{"formula": "W2SiP", "sg": "P4mm", "xc": "DFT (LDA)", "remark": "without LO-TO splitting", "highest Γ-point phonon frequency [cm^-1]": 384}
{"formula": "HfCuSn", "sg": "No. 187", "xc": "DFT-HSE06", "remark": "without LO-TO splitting", "highest Γ-point phonon frequency [cm^-1]": 217}
{"formula": "Sn5PbAs6", "sg": "No. 8", "xc": "r²SCAN+D3(BJ)", "remark": "without LO-TO splitting", "highest Γ-point phonon frequency [cm^-1]": 229}
{"formula": "Na2CaSnSTe3", "sg": "Cm", "xc": "DFT-r2SCAN", "remark": "without LO-TO splitting", "highest Γ-point phonon frequency [cm^-1]": 315}
{"formula": "LiTlZrF6", "sg": "P312", "case": "on the lattice of LiTlTiF6", "xc": "DFT-r2SCAN", "remark": "without LO-TO splitting", "highest Γ-point phonon frequency [cm^-1]": 590}
{"formula": "RuRh3Pt4", "sg": "P4/mmm", "xc": "PET-OMAD-S (machine-learned potential)", "remark": "without LO-TO splitting", "highest Γ-point phonon frequency [cm^-1]": 202}
{"formula": "RbBrF2", "sg": "No. 194", "xc": "r²SCAN+D3(BJ)", "remark": "without LO-TO splitting", "highest Γ-point phonon frequency [cm^-1]": 507}
{"formula": "wurtzite zinc telluride", "sg": "No. 186", "case": "under biaxial strain of +1.2% in the (10-10) plane", "xc": "DFT-PBEsol", "remark": "without LO-TO splitting", "highest Γ-point phonon frequency [cm^-1]": 179, "experiment": "unstrained ZnTe (zinc blende, F-43m): highest zone-centre phonon 177 cm⁻¹ (single crystal, 300 K, off-resonance Raman)"}
{"formula": "Al4NP2As", "sg": "No. 160", "case": "under 6 GPa pressure", "xc": "DFT-r2SCAN", "remark": "without LO-TO splitting", "highest Γ-point phonon frequency [cm^-1]": 728}
{"formula": "hexagonal Gd2O3", "sg": "P-3m1", "case": "-2.4% biaxial strain in the (10-10) plane", "xc": "DFT-HSE06", "remark": "without LO-TO splitting", "highest Γ-point phonon frequency [cm^-1]": 493, "experiment": "unstrained Gd2O3 (Ia-3): highest zone-centre phonon 569 cm⁻¹ (powder, Raman)"}
{"formula": "Sr3InO", "sg": "No. 221", "case": "ε_biax = +2% in the (001) plane, all other strains zero", "xc": "SevenNet-l3i5 (machine-learned potential)", "remark": "without LO-TO splitting", "highest Γ-point phonon frequency [cm^-1]": 226}
{"formula": "LaCuOS (lanthanum copper oxysulfide)", "sg": "No. 129", "case": "under 5 GPa pressure", "xc": "DFT-PBEsol", "remark": "without LO-TO splitting", "highest Γ-point phonon frequency [cm^-1]": 482}